Calculated properties

Q: What does r²SCAN+D3(BJ) give for CS14 in R-3m (at 4.5 GPa) (remark: without LO-TO splitting)?
A: The highest zone-center phonon frequency is 1553 cm⁻¹.

Task: estimate the r²SCAN+D3(BJ) result for C14H10Br2 in P21/c (at 1.5 GPa).
Answer: volume 10.1 Å³ per atom
In experiments on C14H10Br2 (P21/c) at ambient pressure, the volume is 11.83 Å³/atom (293 K, diffraction).

Task: estimate the mBJ result for Pb2ZnO2Cl2 in C2/m.
Answer: hole mass (harmonic mean over directions) 1.338 m_e

Q: What does PET-OMat-S (machine-learned potential) give for ZrVCu2Sn4 in P4mm (on the lattice of ZrVCu2Ge4)?
A: The bulk modulus is 249 GPa.

Q: What does MACE-MPA-0 (machine-learned potential) give for BaCa2Ag3O6 in C2/m?
A: The lowest optical phonon at the zone centre (negative if imaginary) is -38.65 cm⁻¹.

Q: What does DFT (PBEsol) give for CuNi5Mn2 in I4/mmm?
A: The volume is 10.9 Å³ per atom.

Q: What does DFT (PBEsol) give for TaCo in P4/mmm (remark: not the ground state)?
A: The volume is 14.1 Å³ per atom.

Task: estimate the SCAN result for Au2Ga in Fm-3m.
Answer: formation energy -0.17 eV per atom

Task: estimate the HSE06 hybrid DFT result for TaCo4Al5 in P4/mmm (+0.5% biaxial strain in the (001) plane).
Answer: density of states within about 0.2 eV of the Fermi level 0.271 states/eV per atom, energy relative to the unstrained cell 0.684 meV/atom and mean in-plane stress, positive in tension 1.788 GPa

Q: What does DFT (PBEsol) give for Ta2WO8 in Cm?
A: The mean distance from the Ta site to its 2 nearest neighbours is 1.902 Å.

Task: estimate the r2SCAN meta-GGA result for Hf10Ga6N in P-31m.
Answer: formation energy -0.74 eV per atom

Task: estimate the rev-vdW-DF2 result for MoPt4S6Se4 in P3m1.
Answer: volume 19.4 Å³ per atom

Q: What does DFT-LDA give for LiNbRuSi in F-43m?
A: The volume is 13.1 Å³ per atom.

Task: estimate the MACE-MPA-0 (machine-learned potential) result for Al2VCr2N5 in R3m.
Answer: shear modulus (Hill average) 99.10 GPa, Young's modulus (Hill average) 252.5 GPa, elastic constant C11 291.6 GPa, elastic constant C12 111.6 GPa, elastic constant C13 125.8 GPa and elastic constant C33 383.9 GPa

Task: estimate the DFT (PBEsol) result for Ga6AlP6Sb in R3m.
Answer: volume 21.2 Å³ per atom

Task: estimate the DFT (PBEsol) result for HfAl2F8 in C2/m (remark: doubtful).
Answer: mean electron effective mass 5.40 electron masses

Task: estimate the DFT (PBEsol) result for Sc2Co4SnGe in P4/nmm.
Answer: density of states within about 0.4 eV of the Fermi level 0.534 states/eV per atom, spin polarisation near the Fermi level 33.28 %, shear modulus (Hill average) 81.88 GPa, Young's modulus (Hill average) 210.9 GPa, elastic constant C11 282.2 GPa and elastic constant C12 91.98 GPa

Task: estimate the r2SCAN meta-GGA result for elemental antimony (Sb) in Fm-3m.
Answer: density of states within about 0.2 eV of the Fermi level 0.685 states/eV per atom and mean Fermi velocity 14.19 10⁵ m/s

Task: estimate the DFT-LDA result for Mo2SnS2Se4 in P3m1.
Answer: theoretical band gap 0.00 eV

Task: estimate the HSE06 hybrid DFT result for CaCu3InS4 in Ama2.
Answer: theoretical band gap 1.78 eV

Q: What does DFT (PBEsol) give for Sr6AsP2At3 in C2/m (+1% uniaxial strain along [100]) (remark: doubtful)?
A: The mean electron effective mass is 0.42 electron masses.

Task: estimate the HISS result for CaCo2As2 in I4/mmm.
Answer: density of states within about 0.2 eV of the Fermi level 0.262 states/eV per atom, spin polarisation near the Fermi level 12.78 % and largest spin moment on one atom 1.008 μB
When it is measured, the ordered moment is 0.37 μB (for Co, 10 K, saturation magnetisation).

Q: What does r2SCAN meta-GGA give for Co8P8Te5Se3 in P1 (-3% biaxial strain in the (001) plane, other dimensions held) (remark: doubtful: the cell isn't fully relaxed)?
A: The hole mass (harmonic mean over directions) is 0.450 m_e, the energy relative to the unstrained cell is 34.26 meV/atom and the mean in-plane stress, positive in tension is -12.32 GPa.

Q: What does PBEsol+SOC give for Tm3PbC in Pm-3m?
A: The net magnetic moment is 0.82 μB per atom.

Q: What does WC give for TaTiIr10 in Pmmm?
A: The density of states within about 0.4 eV of the Fermi level is 0.765 states/eV per atom.

Task: estimate the GW (G0W0@HSE06) result for Ge2Sn4Se5Te in P3m1.
Answer: theoretical smallest direct gap 0.490 eV

Task: estimate the vdW-DF-cx result for Sr2SnSb2 in Cmc21.
Answer: formation energy -0.86 eV per atom

Task: estimate the HSE06 hybrid DFT result for chalcopyrite silver gallium ditelluride (+1.5% biaxial strain in the (001) plane, other dimensions held).
Answer: mean distance to the nearest neighbour 2.705 Å, shortest distance from Te to its first shell of neighbours 2.663 Å and longest distance from Te to its first shell of neighbours 2.834 Å

Task: estimate the SCAN result for Mg4CdSnS6 in P2/m.
Answer: hole mass (harmonic mean over directions) 0.586 m_e

Q: What does DFT (PBEsol) give for LaAlTeSe in Pm (-2.25% uniaxial strain along [010])?
A: The energy relative to the unstrained cell is 3.065 meV/atom and the uniaxial stress, positive in tension is -1.655 GPa.

Q: What does DFT (PBEsol) give for Y2Ag in P-62m?
A: The volume is 26.3 Å³ per atom.

Q: What does PET-OMat-S (machine-learned potential) give for V2WRe2 in R-3m?
A: The volume is 14.5 Å³ per atom.